formula, space group, method, remark, formation energy from the elements [eV atom⁻¹], experimental value
Zr2Ni, I4/mcm, PBEsol, -, -0.35, "formation enthalpy -112 kJ/mol (powder, calorimetry)"
orthorhombic In2Ga3N2As3, Imm2, PBE, -, -0.04, -
hexagonal Zr2SnO3, P-6m2, PW91, doubtful: it includes the strain energy of another functional's geometry, -2.11, -
hexagonal TlAuS2, P63/mmc, SevenNet-0 (machine-learned potential), -, -0.03, -
V5Si3, P63/mcm, RPBE, doubtful: it includes the strain energy of another functional's geometry, -0.53, "V5Si3 (tetragonal, I4/mcm): formation enthalpy -462.2 kJ/mol, or -0.5988 eV/atom"
hexagonal Sn2CS, P63/mmc, optB86b-vdW, doubtful: it includes the strain energy of another functional's geometry, 0.36, -
trigonal Ge2TiSbTe5, P3m1, rev-vdW-DF2, -, -0.23, -
trigonal NbPtS2Se2, P3m1, PBE+D3(BJ), -, -0.68, -